{"formula": "P2OTe2", "sg": "P4/nmm", "xc": "GGA-PBE", "mean atomic volume [A^3/atom]": 21.1}
{"formula": "beryllium (Be)", "sg": "P63/mmc", "xc": "revPBE", "lowest Γ-point phonon frequency excluding acoustic modes (imaginary reported as negative) [1/cm]": 457.9}
{"formula": "PdSe2", "sg": "Pa-3", "xc": "PET-MAD-S 1.6 (machine-learned potential)", "mean atomic volume [A^3/atom]": 20.5, "experimental value": "PdSe2 (Pbca): volume = 21.20 Å³/atom (diffraction)"}
{"formula": "ordered W0.75Mo0.25O3", "sg": "Pmm2", "case": "biaxially strained by +1.6% in the (001) plane", "xc": "PET-MAD-S 1.6 (machine-learned potential)", "lowest Γ-point phonon frequency excluding acoustic modes (imaginary reported as negative) [1/cm]": -237.1}
{"formula": "Li2GeMoO6", "sg": "R-3", "case": "under 4 GPa", "xc": "GGA-PBEsol", "orientationally averaged effective hole mass (harmonic average) [m0]": 1.847}
{"formula": "Ga4Al3As6Bi", "sg": "I-4m2", "xc": "GGA-PBEsol", "crystallographic density Dx [g/cm³]": 5.045, "⟨dNN⟩ [Å]": 2.483, "lattice parameter a [Å]": 4.073, "cell parameter along the c axis [Å]": 40.41, "mean Bi-site bond distance (CN = 4) [Å]": 2.665}
{"formula": "Pd3AlPb2I2 (palladium aluminum lead iodide)", "sg": "Imm2", "xc": "rev-vdW-DF2", "density of electronic states g(E) within roughly 0.2 eV on either side of the Fermi level [states/eV per atom]": 0.331}
{"formula": "CdCu2SiO4", "sg": "P-3m1", "xc": "MACE-MPA-0 (machine-learned potential)", "remark": "without LO-TO splitting", "top zone-centre optical mode [1/cm]": 657}
{"formula": "NaLiTa2O6", "sg": "R3", "xc": "GGA-PBE", "remark": "without LO-TO splitting", "top zone-centre optical mode [1/cm]": 905}
{"formula": "RuNi3Si2 (ruthenium nickel silicide)", "sg": "P-3m1", "xc": "SevenNet-0 (machine-learned potential)", "isotropic shear modulus μ (Hill approximation) [GPa]": 24.69, "Hill-averaged Young's modulus [GPa]": 71.37, "C11 [GPa]": 280.5, "C12 [GPa]": 232.7, "C13 [GPa]": 163.2, "C33 [GPa]": 281.9}
{"formula": "colquiriite lithium calcium hexafluoroaluminate", "case": "biaxially strained by +0.75% in the (0001) plane", "xc": "PBE+D3(BJ)", "calculated E_gap [eV]": 7.87, "experimental value": "unstrained LiCaAlF6 (Li2ZrF6 type, P-31c): band gap = 12.65 eV"}
{"formula": "zinc thiogallate (ZnGa2S4)", "sg": "P-42m", "xc": "PBEsol+D3(BJ)", "formation energy from the elements [eV atom⁻¹]": -0.84}
{"formula": "LiFeNb2O6 (lithium iron niobium oxide)", "sg": "Pmm2", "case": "under 8 GPa", "xc": "GGA-PBEsol", "net magnetization [μB per atom]": 0.31}
{"formula": "B8 ferrous oxide", "xc": "GGA-PBE", "remark": "not the ground state", "density of electronic states g(E) within roughly 0.2 eV on either side of the Fermi level [states/eV per atom]": 0.627, "avg. Fermi velocity vF [10⁵ m/s]": 1.603, "near-EF spin polarization [%]": -78.90, "maximum spin magnetic moment on a single atom [Bohr magnetons]": 3.575, "experimental value": "FeO (Fm-3m): ordered moment = 4.03 μB (for Fe, for the composition Fe₀.₉₉O, at 8 K, by neutron diffraction, on a powder)"}
{"formula": "ZrMoN2 (zirconium molybdenum nitride)", "sg": "P-3m1", "xc": "SCAN", "remark": "doubtful: it includes the strain energy of another functional's geometry", "formation energy from the elements [eV atom⁻¹]": -0.97}
{"formula": "tetragonal YLiO2", "xc": "GGA-PBEsol", "remark": "doubtful", "lowest Γ-point phonon frequency excluding acoustic modes (imaginary reported as negative) [1/cm]": 50.64}
{"formula": "CaMg2Sb2 (calcium magnesium antimonide)", "sg": "P-3m1", "case": "at the lattice parameters of CaMg2Bi2", "xc": "RPBE", "remark": "without LO-TO splitting", "top zone-centre optical mode [1/cm]": 225}
{"formula": "Mg2Co3Ni3C2 (magnesium cobalt nickel carbide)", "sg": "P-4m2", "xc": "PET-OMat-S (machine-learned potential)", "lowest Γ-point phonon frequency excluding acoustic modes (imaginary reported as negative) [1/cm]": 110.5}
{"formula": "In2TeSe", "case": "sheet", "xc": "HSE06 hybrid DFT", "calculated E_gap [eV]": 1.93}
{"formula": "ZnHgSTe", "sg": "R3m", "case": "under 2 GPa", "xc": "r2SCAN meta-GGA", "remark": "doubtful: the gap is so narrow that the bands may be crossed or inverted", "calculated E_gap [eV]": 0.13}
{"formula": "Ni2Pd2SiGe3", "sg": "Pm", "case": "under uniaxial strain of +1.5% in the [100] direction", "xc": "r2SCAN meta-GGA", "lattice parameter a [Å]": 5.567, "length of lattice vector b [Å]": 3.459, "cell parameter along the c axis [Å]": 6.017, "crystallographic density Dx [g/cm³]": 8.259, "⟨dNN⟩ [Å]": 2.383, "minimum first-shell distance around Si [Å]": 2.362}
{"formula": "KCu2VSe4", "sg": "Ama2", "case": "-2% biaxial strain in the (100) plane", "xc": "GGA-PBE", "electron band mass [m0]": 2.63}
{"formula": "CeYCo6B4 (cerium yttrium cobalt boride)", "sg": "P6/mmm", "case": "(0001) biaxial strain, ε∥ = +3%, ε⊥ = 0", "xc": "PET-OMat-S (machine-learned potential)", "elastic strain energy [meV atom⁻¹]": 25.16, "mean in-plane stress (negative in compression) [GPa]": 11.56}
{"formula": "Co3InSnS2", "sg": "R-3m", "xc": "GGA-PBE", "calculated E_gap [eV]": 0.20}
{"formula": "1T-tantalum diselenide", "sg": "P-3m1", "case": "biaxially strained by -3% in the (0001) plane", "xc": "PBE+D3(BJ)", "lowest Γ-point phonon frequency excluding acoustic modes (imaginary reported as negative) [1/cm]": 157.2}
{"formula": "NaAgCl2 (sodium silver chloride)", "sg": "P3m1", "xc": "GGA-PBE", "electron band mass [m0]": 0.40}
{"formula": "Pb2CGe", "sg": "P3m1", "xc": "PET-OMat-S (machine-learned potential)", "formation energy from the elements [eV atom⁻¹]": 0.75}
{"formula": "Na3OI", "sg": "Pm-3m", "case": "biaxially strained by +1.2% in the (001) plane", "xc": "GGA-PBE", "mean atomic volume [A^3/atom]": 21.6}
{"formula": "NbTiMoN3", "sg": "Amm2", "case": "+0.8% biaxial strain in the (001) plane", "xc": "PET-OMat-S (machine-learned potential)", "elastic strain energy [meV atom⁻¹]": 2.797, "mean in-plane stress (negative in compression) [GPa]": 5.447}
{"formula": "ordered W0.25Mo0.75Te2", "sg": "Imm2", "case": "uniaxial [001] strain of +1.5%, laterally clamped", "xc": "DFT-LDA", "orientationally averaged effective hole mass (harmonic average) [m0]": 1.294}
{"formula": "wurtzite magnesium telluride", "case": "(0001) biaxial strain, ε∥ = +1%, ε⊥ = 0", "xc": "GGA-PBEsol", "calculated smallest direct gap [eV]": 2.138, "experimental value": "unstrained MgTe (β, wurtzite, P63mc): band gap = 3.49 eV (direct)"}
{"formula": "KCuH3", "sg": "Pm-3m", "xc": "PET-OMat-S (machine-learned potential)", "remark": "without LO-TO splitting", "top zone-centre optical mode [1/cm]": 977}